Formula; Space group; Case; Functional; Remark; Result; lab value
orthorhombic Mn3Fe(102); Pmmm, No. 47; -; r²SCAN+rVV10; -; electron work function 4.41 eV; -
monoclinic AgZn2GaSe2S2; Cm, No. 8; -; r²SCAN+rVV10; -; cell volume per atom 21.9 Å³/atom; -
cubic Cu3VSe4 (copper vanadium selenide); P-43m, No. 215; -; AMSET without the carriers' screening of phonons (r²SCAN's bands fitted to HSE06's, with spin-orbit coupling); -; "electron mobility at 600 K (AMSET) 10 cm² V⁻¹ s⁻¹; (S²σ)_max (n-type, T = 600 K, AMSET) 20.4 μW/(cm K²); Seebeck coefficient calculated with AMSET at 600 K and an electron concentration of 10¹⁹ cm⁻³ -580 μV/K; peak n-type ZT at 600 K with an assumed lattice thermal conductivity 0.83; μ_e (AMSET, 600 K, second-best axis) 10 cm² V⁻¹ s⁻¹; 1/τ_POP (electrons, pure crystal, 600 K) 47.7 per ps"; -
orthorhombic LaPtAg; Cmcm, No. 63; -; DFT-r2SCAN; -; "mass per unit volume 10.44 g/cc; energy relative to the most stable decomposition products 42 meV/atom; crystal binding energy relative to isolated atoms 4.97 eV per atom; DOS at the Fermi level 0.51 per eV per atom"; -
monoclinic Ag2TeO3 (silver(I) tellurite); P2_1/c, No. 14; -; DFT-HSE06; -; calculated band gap E_g 3.28 eV; -
trigonal BiCrTeO6; P-31c, No. 163; -; DFT-r2SCAN; -; formation energy from the elements -1.59 eV per atom; -
InSbTe3; P2/m; -; r²SCAN+rVV10; -; calculated band gap E_g 0.00 eV; -
rhombohedral Zr2TaC; R-3m, No. 166; -; anisotropic Eliashberg theory in r²SCAN; -; r2SCAN superconducting critical temperature from the anisotropic Eliashberg equations 5.9 K; -
Heusler Rh2MnGe; Fm-3m; -; r²SCAN, from the optical spectrum; -; free-carrier plasma frequency ω_p 4.72 eV; -
orthorhombic Ac4AsTe3; Cmmm, No. 65; -; r²SCAN+rVV10; -; formation energy from the elements -1.81 eV per atom; -
Hf2CSb; P63/mmc; -; r²SCAN+rVV10; -; "mass per unit volume 11.86 g/cc; energy relative to the most stable decomposition products 22 meV/atom; crystal binding energy relative to isolated atoms 6.83 eV per atom; DOS at the Fermi level 0.43 per eV per atom"; -
orthorhombic SmMg2Ga4; Immm, No. 71; -; DFT-r2SCAN; 4f moments left out; magnetic moment per atom 0.00 μB/atom; -
La3BiO6; R-3; -; DFT-r2SCAN; -; cell volume per atom 18.1 Å³/atom; -
orthorhombic TaNiB; Cmcm, No. 63; -; DFT-r2SCAN; -; formation energy from the elements -0.64 eV per atom; -
tetragonal MgGa2GeN4; I-4, No. 82; -; DFT-r2SCAN; -; bulk modulus B_0 182 GPa; -
hexagonal InAl2N3(20-21); P6_3mc, No. 186; -; DFT-r2SCAN; may be polar; specific surface energy 1.82 J m⁻²; -
triclinic LaVN3; P1, No. 1; temperature: 300, grain: 20, mass of: V, mass: 180.9; Boltzmann equation in r²SCAN, with V's mass set to 180.9; -; κ_l,avg (T = 300 K, grain size 20 nm, BTE/r2SCAN, mass of one species altered) 3.14 W/(m K); -
orthorhombic Zr4Al2S; Amm2, No. 38; -; r²SCAN+rVV10, from the optical spectrum; -; free-carrier plasma frequency ω_p 3.03 eV; -
orthorhombic Ag2SnTe2Se; Cmc2_1, No. 36; -; r²SCAN+rVV10; -; "mass per unit volume 5.97 g/cc; energy relative to the most stable decomposition products 58 meV/atom; crystal binding energy relative to isolated atoms 3.07 eV per atom"; -
pseudowollastonite-type barium metagermanate; -; -; DFT-HSE06; -; formation energy from the elements -2.38 eV per atom; -
rhombohedral Y2Ti2Co15; R-3m, No. 166; -; DFT-r2SCAN; -; "shear modulus μ 67 GPa; modulus of elasticity in tension 176 GPa"; -
CsCl-type IrGa; -; -; DFT-r2SCAN; -; formation energy from the elements -0.43 eV per atom; formation enthalpy = -86.6 kJ/mol (298 K, direct synthesis calorimetry)
cubic Y3SnN; Pm-3m, No. 221; -; DFT-r2SCAN; -; "width of the transparency window above the lowest plasmon 0.00 eV; hyperbolic bandwidth 0.00 eV; C*_ab 20; CIE L* 61.7; a* (CIE 1976 L*a*b*) 16; b* (yellowness/blueness) -12"; -
V13Re2; P-1; (010) surface; DFT-r2SCAN; -; specific surface energy 2.88 J m⁻²; -